Computed values

HSE predicts that alpha-copper gallium oxide (+0.75% strain applied along the [112̄0] axis) has a calculated band gap of 2.40 eV. When unstrained CuGaO2 (R-3m) is measured, the band gap is 2.55 eV (powder, optical absorption). r2SCAN+SOC predicts that ScAg₅As (No. 123) has a cell volume per atom of 19.3 Å^3/atom. MACE-MPA-0 (machine-learned potential) predicts that Zr₃PtNiAgAl₃ (No. 190) has an isotropic aggregate V_S of 2.393 km/s and an elastic Debye temperature θ_D of 308.1 K. r²SCAN gives Ti4FeCo3 (I4/mmm) (I4/mmm order with 50% unlike pairs) a magnetization M of 0.35 μ_B/atom. EAM (force field) gives Fe₃Co₃Ni (No. 107) (-1.2% (110) biaxial strain) an E_strained − E_unstrained of 1.068 meV/atom and a half-trace of the in-plane stress tensor (compression negative) of -1.397 GPa. GGA-PBEsol gives Cs2BaTe2 (Ibam) (on the lattice of Cs2PbTe2) an effective mass of electrons of 1.35 m₀. GGA-PBEsol gives BaTa₂Se₂S₄ (No. 8) (pressurized to 1 GPa) (remark: doubtful) an effective mass of electrons of 1.12 m₀. HSEsol predicts that beta-O (R-3m) (+1% biaxial strain in the (0001) plane) has a calculated band gap of 4.23 eV. MACE-MPA-0 (machine-learned potential) predicts that K₂Sn₂O₅ (No. 12) (remark: without LO-TO splitting) has a top zone-centre optical mode of 721 cm^-1. N12-SX predicts that Hf4Se (Pm-3m) has a calculated band gap of 0.00 eV. HSE predicts that Pb₄SSe₂Te (No. 22) (+3% (110) biaxial strain) has a calculated band gap of 0.36 eV. HSE gives PbHg₂S₃ (No. 9) a calculated band gap of 1.76 eV. SevenNet-0 (machine-learned potential) predicts that a sheet of VS2 (remark: without LO-TO splitting) has a top zone-centre optical mode of 347 cm^-1. GGA-PBEsol gives ZnIn₃AsTe₄ (No. 1) (39% unlike-species pairs, P1 ordering) a formation energy of -0.28 eV per atom. PET-OMAD-S (machine-learned potential) gives wadsleyite (magnesium orthosilicate) (No. 74) (+2.4% (001) biaxial strain) a cell volume per atom of 10.0 Å^3/atom. Measurements on unstrained Mg2SiO4 (Imma) find a volume of 9.63 Å³/atom (diffraction). OFR2 gives Ba₂CaO₃ (No. 164) a cell volume per atom of 18.2 Å^3/atom. r²SCAN predicts that Mg₂HfPO₆ (No. 146) has a formation energy of -2.73 eV per atom. MACE-MPA-0 (machine-learned potential) gives Co₂Pt₂Ni₃Al₇ (No. 123) a min. optical phonon freq. at Γ (imag. as negative) of 44.74 cm^-1. r²SCAN gives cadmium sulphide (No. 136) a cell volume per atom of 26.6 Å^3/atom. As measured, CdS (F-43m) has a volume of 24.81 Å³/atom (diffraction). GGA-PBEsol predicts that Ba₄PbO₅ (No. 87) has a hole effective mass (harmonic mean over directions) of 0.779 m₀, a G_H of 37.86 GPa, an E_VRH of 98.35 GPa, an elastic constant C11 of 138.9 GPa and an elastic constant C12 of 55.74 GPa. HISS gives Cd₅Hg₃Se₆Te₂ (No. 160) (+1.5% strain applied along the [11̄00] axis) a calculated band gap of 0.50 eV. PET-OMat-S (machine-learned potential) gives Na₄NiO₄ (No. 12) a cell volume per atom of 13.7 Å^3/atom. LDA gives TiVPb₂S₈ (No. 164) (remark: doubtful: it includes the strain energy of another functional's geometry) a formation energy of -0.54 eV per atom. GGA-PBEsol gives mitrofanovite Pt₃Te₄ (pressurized to 0.5 GPa) a calculated band gap of 0.00 eV. Experiment gives Pt3Te4 (trigonal layered mitrofanovite, R-3m) at ambient pressure a band gap of 0 eV (metallic, no gap).